{"compound": "Ca3PbSe4", "space_group": "Pm-3m", "method": "evGW0", "calculated band-gap energy [eV]": 2.0}
{"compound": "BiNiO4", "space_group": "I41md", "method": "r2SCAN+U", "calculated band-gap energy [eV]": 0.3}
{"compound": "Nd2MgSnO6", "space_group": "P21/c", "method": "DD-RSH-CAM", "remark": "4f levels left out", "calculated band-gap energy [eV]": 7.1}
{"compound": "HgP2", "space_group": "Pna21", "method": "hybrid DFT (HSE06)", "calculated band-gap energy [eV]": 2.0}
{"compound": "BeRuNOF5", "space_group": "P-1", "method": "hybrid DFT (HSE06)", "calculated band-gap energy [eV]": 4.3}
{"compound": "MnNiSn", "space_group": "F-43m", "method": "DFT (r2SCAN)", "calculated band-gap energy [eV]": 0.0}
{"compound": "Si3As4", "space_group": "C2/m", "method": "hybrid DFT (HSE06)", "calculated band-gap energy [eV]": 1.5}
{"compound": "Bi4Au2O9", "space_group": "P-421c", "method": "DD-RSH-CAM with spin-orbit coupling", "calculated band-gap energy [eV]": 2.6}
{"compound": "MgGa2GeN4", "space_group": "Pc", "method": "evGW0", "calculated band-gap energy [eV]": 4.0}
{"compound": "MoAlGe", "space_group": "P3112", "method": "DFT (r2SCAN)", "calculated band-gap energy [eV]": 0.0}
{"compound": "α-aluminium hydride", "method": "hybrid DFT (HSE06)", "calculated band-gap energy [eV]": 3.5, "measured": "optical gap 3.72 eV (powder, UV-vis diffuse reflectance absorption edge)"}
{"compound": "LiIn3GaP3TeS", "space_group": "P2", "method": "hybrid DFT (HSE06)", "calculated band-gap energy [eV]": 1.8}